A substitutional titanium impurity at the zirconium site (TiZr) in HfZr2NbN4 (hafnium zirconium niobium nitride) (space group P4/mmm) (substitution level 1/8) was studied in DFT-PBEsol, where its density of states within about 0.4 eV of the Fermi energy equals 0.336 states/eV per atom.
ε-InSe was studied in DD-r2SCANH, where its theoretical largest Eg near the Fermi energy equals 1.582 eV and its theoretical ε(lowest unoccupied) − ε(highest occupied) equals 1.582 eV. In the lab, it shows a band gap of 1.31 eV (4 K, near-band-edge photoluminescence peak).
BiSb5Se4S2Te3 (space group P1) was studied in HSE06+D3, where its atomic volume equals 29.0 Å³ per atom.
Within DFT-PBEsol, the (110) surface plane of CaRhZn intermetallic (space group Pnma) (t_film = 11.1 Å) is found to have a WF of 3.34 eV.
Within DFT-PBEsol, a neutral yttrium-site vacancy (VY) (next to 3 Bi and 3 Te) in Y8SiBi3Te4 (space group R-3m) (32-atom cell, μi = μi(pure element)) is found to have an energy of formation of 1.91 eV.
Within PET-OMAD-S (machine-learned potential), Ag9Cu intermetallic (space group P4/mmm) is found to have a B0 of 117 GPa.
Within DFT-HSE06, La substituting for Ba in BaAgAsTe3 (space group P21/m) (1 in 4) is found to have a theoretical largest Eg near the Fermi energy of 0.432 eV and a theoretical ε(lowest unoccupied) − ε(highest occupied) of 0.000 eV.
Within HSE06+D3(BJ), a nanosheet of ZrNbTe4 (zirconium niobium telluride) (space group C2/m) (1L) is found to have a WF of 4.70 eV.